## Ge2Si (No. 156), +1.5% uniaxial strain parallel to [11-20]
HSE06@PBE results
computed lowest direct bandgap: 0.955 eV

## silicon carbide (No. 187)
HSE06@PBE results
computed lowest direct bandgap: 3.757 eV
experiment: SiC (3C, F-43m): smallest direct gap = 6.0 eV (298 K)

## potassium iodide, 2D sheet
HSE06@PBE results
computed lowest direct bandgap: 4.957 eV

## Sb2Se2Te (No. 166), -1% isotropic strain within the (0001) plane
HSE06@PBE results
computed lowest direct bandgap: 0.460 eV

## C5PbSi4 (No. 119)
PBE0 results
computed lowest direct bandgap: 2.393 eV

## silica (No. 5)
HSE06@PBE results
computed lowest direct bandgap: 7.543 eV
experiment: SiO2 (P42/mnm): optical gap = 8.75 eV (single crystal, 290 K, optical absorption threshold)

## SrTiO3 (P4mm), -0.8% biaxial strain in the (001) plane
DFT-HSE06 results
computed lowest direct bandgap: 3.934 eV
experiment: unstrained SrTiO3 (cubic perovskite, Pm-3m): smallest direct gap = 3.77 eV (single crystal, 300 K, spectroscopic ellipsometry)

## ordered Mg0.75Zn0.25Te0.875Se0.125 (No. 44)
HSE06@PBE results
computed lowest direct bandgap: 1.148 eV

## K4NaAgCl6 (Cmmm)
HSE06@PBE results
computed lowest direct bandgap: 5.161 eV

## Ga2InLuO6 (No. 146), +1.6% biaxial strain in (0001), no Poisson relaxation
PBEsol+D3 results
computed lowest direct bandgap: 2.235 eV

## MoSeTe (P-3m1), +1% biaxial strain in the (0001) plane
DFT (LDA) results
computed lowest direct bandgap: 1.177 eV

## AlGaO3 (No. 146)
LAK results
computed lowest direct bandgap: 4.698 eV
experiment: AlGaO3 (alloy, R-3c): band gap = 6.45 eV (film, XPS energy-loss onset)